Computed values

r2SCAN gives Mg3SnTe4 (space group P-3m1) a volume per atom of 28.1 Å^3/atom. PBE predicts that K3PdAs (space group Cmcm) has a volume per atom of 33.5 Å^3/atom. HSEsol predicts that Cs4RbBr5 (space group R-3m) has a volume per atom of 37.5 Å^3/atom. Experimentally, LiAlO2 (P41212) has a volume of 10.52 Å³/atom (diffraction). PBE gives alpha-LiAlO2 (space group R-3m) a volume per atom of 8.3 Å^3/atom. r2SCAN+rVV10 gives VW4S8Cl2 (space group P3m1) a volume per atom of 18.4 Å^3/atom. r2SCAN+rVV10 gives Ba2TeCl3 (space group I4/mmm) a volume per atom of 34.4 Å^3/atom. r2SCAN+rVV10 predicts that RbSiF5 (space group P4/mmm) has a volume per atom of 15.1 Å^3/atom. r2SCAN gives GdAl4 (space group Imma) a volume per atom of 19.0 Å^3/atom. r2SCAN gives Li2MgZrO4 (space group I-4m2) a volume per atom of 9.9 Å^3/atom. r2SCAN+D4 gives HgH2 (space group Cmc21) a volume per atom of 16.2 Å^3/atom. HSE06 gives BaAuF (space group P4/nmm) a volume per atom of 25.0 Å^3/atom. r2SCAN gives La2PtAs (space group I4_1/amd) a volume per atom of 28.6 Å^3/atom. In the lab, BaGe2 (I41/amd) shows a volume of 27.93 Å³/atom (diffraction). r2SCAN gives barium digermanide (space group P4_2/mmc) a volume per atom of 28.4 Å^3/atom. r2SCAN+rVV10 predicts that RbBiSnSe3 (space group R3m) has a volume per atom of 30.4 Å^3/atom. r2SCAN gives Ba2Bi2O7 (space group Imma) a volume per atom of 16.4 Å^3/atom. r2SCAN+rVV10 predicts that W2Te3Se (space group P-1) has a volume per atom of 25.4 Å^3/atom. r2SCAN gives zinc-blende MgSe (space group F-43m) a volume per atom of 26.3 Å^3/atom. PBE predicts that Sr2CoSbO6 (space group R-3) (without spin polarization) has a volume per atom of 12.2 Å^3/atom. r2SCAN+U predicts that Ca2Ni5O12 (space group P-1) has a volume per atom of 11.2 Å^3/atom. r2SCAN gives LuReC2 (space group Pnma) a volume per atom of 12.0 Å^3/atom. r2SCAN+U gives BiCoF6 (space group P-1) a volume per atom of 14.7 Å^3/atom. r2SCAN+U gives Li5Fe2O7 (space group C2/c) a volume per atom of 8.3 Å^3/atom. r2SCAN+rVV10 gives Ba3Sn2O5(OH)4 (space group C2/m) a volume per atom of 11.7 Å^3/atom. r2SCAN predicts that CsK2Cu3P2 (space group R-3m) has a volume per atom of 24.6 Å^3/atom.